DFT results

With r2SCAN meta-GGA, we obtain for Ti5Sn2H8 (space group I4/mmm) an energy of formation of -0.42 eV per atom.
Calculations on BaCr₂Si₂O₇ (space group No. 62) with r²SCAN+U yield an energy of formation of -2.81 eV per atom.
With r2SCAN meta-GGA, we obtain for NaSiB₆ (space group No. 64) an energy of formation of -0.10 eV per atom.
With r2SCAN meta-GGA, we obtain for ZrSnO₄ (space group No. 29) an energy of formation of -2.77 eV per atom.
With r2SCAN meta-GGA, we obtain for CuAlTe2 (space group I-42d) an energy of formation of -0.42 eV per atom.
With HSE06 hybrid DFT, we obtain for InGaTeO6 (space group P42nm) an energy of formation of -1.43 eV per atom.
Experimentally, Cu2Te (phase not stated) has a formation enthalpy of -10 kcal/mol (298 K). With r2SCAN meta-GGA, we obtain for Cu2Te (space group P63/mmc) an energy of formation of 0.19 eV per atom.
Experimentally, GeTe (R3m) has a formation enthalpy of -49.5 kJ/mol (powder, 298 K). Calculations on alpha-GeTe (space group R3m) with r2SCAN meta-GGA yield an energy of formation of -0.03 eV per atom.
With r²SCANh, we obtain for Ta₂V₄O₉ (space group No. 165) an energy of formation of -2.86 eV per atom.
Calculations on LiAgS (space group R-3m) with r²SCAN+D4 yield an energy of formation of -0.79 eV per atom.
Calculations on Na₂LiP₇ (space group No. 2) with r2SCAN meta-GGA yield an energy of formation of -0.39 eV per atom.
Calculations on AlTi₄Si₂N₈ (space group No. 160) with r2SCAN meta-GGA yield an energy of formation of -1.60 eV per atom.
With r2SCAN meta-GGA, we obtain for CaLa3ZnAl5Th4Si6O10 (space group R3m) an energy of formation of -2.27 eV per atom.
Calculations on La₂AlI₃ (space group No. 164) with r2SCAN meta-GGA yield an energy of formation of -1.37 eV per atom.
With r2SCAN meta-GGA, we obtain for Hf₄O₅N₂ (space group No. 108) an energy of formation of -3.19 eV per atom.
Calculations on AgCuTh₂N₂S₂ (space group No. 115) with HSE06 hybrid DFT yield an energy of formation of -1.39 eV per atom.
With r2SCAN meta-GGA, we obtain for HfTa₂Nb₅ (space group No. 160) an energy of formation of 0.03 eV per atom.
With r²SCAN+rVV10, we obtain for Hf₂Ta₂C₃Se₂ (space group No. 164) an energy of formation of -0.97 eV per atom.
With r²SCAN+rVV10, we obtain for lithium niobite (LiNbO₂) an energy of formation of -2.65 eV per atom.
Calculations on Si₄TeO₁₁ (space group No. 167) with r2SCAN meta-GGA yield an energy of formation of -2.46 eV per atom.
With r2SCAN meta-GGA, we obtain for YNb₃O₆ (space group No. 182) an energy of formation of -2.99 eV per atom.
With r²SCAN+rVV10, we obtain for NaMgPdAgBiSb (space group No. 160) an energy of formation of -0.33 eV per atom.
Calculations on MgInBr₃ (space group No. 62) with r²SCAN+rVV10 yield an energy of formation of -1.32 eV per atom.
With r2SCAN meta-GGA, we obtain for KNiF₅ (space group No. 19) an energy of formation of -2.20 eV per atom.
Calculations on CrRe₄N₃ (space group No. 187) with revTPSS yield an energy of formation of -0.12 eV per atom.
With r²SCAN+rVV10, we obtain for Sr₁₅LaBi₁₂Br₄ (space group No. 3) an energy of formation of -1.27 eV per atom.
Calculations on ZnAlAsSe (space group No. 160) with r²SCAN+rVV10 yield an energy of formation of -0.72 eV per atom.
With r2SCAN meta-GGA, we obtain for ordered Ga₀.₅Al₀.₅I₂ (space group No. 33) an energy of formation of -0.65 eV per atom.
With r2SCAN meta-GGA, we obtain for Rb₂LiCu₅Se₆ (space group No. 115) an energy of formation of -0.62 eV per atom.
In experiments on CoF2 (P42/mnm), the formation enthalpy is -157 kcal/mol (298 K). Calculations on PdF2-type CoF₂ with r2SCAN meta-GGA yield an energy of formation of -2.22 eV per atom.
Calculations on CuCdBe₂AlTe₅ (space group No. 1) with r²SCAN+rVV10 yield an energy of formation of -0.42 eV per atom.
Calculations on Ag₂Ni₃Mn₃FePd(AsO₄)₂(PO₄)₄ (space group No. 5) with r²SCAN+U yield an energy of formation of -1.83 eV per atom.